[vdW-DF3-opt2] CsVO3 (space group Pbcm): volume = 19 Å³ per atom [lab value: volume 19.11 Å³/atom (diffraction)]
[HSE06+D3] YNiAl2 (space group Cmcm): volume = 17 Å³ per atom
[PBE0] WB4 (space group P63/mmc): volume = 8 Å³ per atom
[HSEsol] cotunnite-type PbBr2 (space group Pnma): volume = 30 Å³ per atom [lab value: volume 30.32 Å³/atom (diffraction)]
[r²SCAN+D3] ilmenite NaBiO3 (space group R-3): volume = 14 Å³ per atom [lab value: volume 14.30 Å³/atom (diffraction)]
[r²SCAN+D3] fcc Ca (space group Fm-3m): volume = 42 Å³ per atom [lab value: volume 43.63 Å³/atom (299 K, diffraction)]
[revPBE+D3] Ag2GeS3 (space group Cmc21): volume = 21 Å³ per atom [lab value: volume 22.06 Å³/atom (diffraction)]
[HSE06] orthorhombic LaScO3 (space group Pnma): volume = 13 Å³ per atom [lab value: volume 13.31 Å³/atom (diffraction)]